crystal	system	theory	result	experiment
WReS4	sheet	DFT (r2SCAN)	average DOS within approximately ±0.2 eV of the Fermi level 0.439 states/eV per atom	-
fcc copper	-	SevenNet-0 (machine-learned potential)	G_Hill 37.86 GPa; Young's modulus (Voigt–Reuss–Hill average) 104.4 GPa; single-crystal elastic constant C11 175.8 GPa; single-crystal elastic constant C12 126.6 GPa; single-crystal elastic constant C44 50.50 GPa	shear modulus 46 GPa (298 K, annealed), Young's modulus 124 GPa (bulk), C11 168.4 GPa (single crystal, 300 K), C12 121.4 GPa (cubic, single crystal, 298 K), C44 75.3 GPa (fcc, single crystal, 298 K)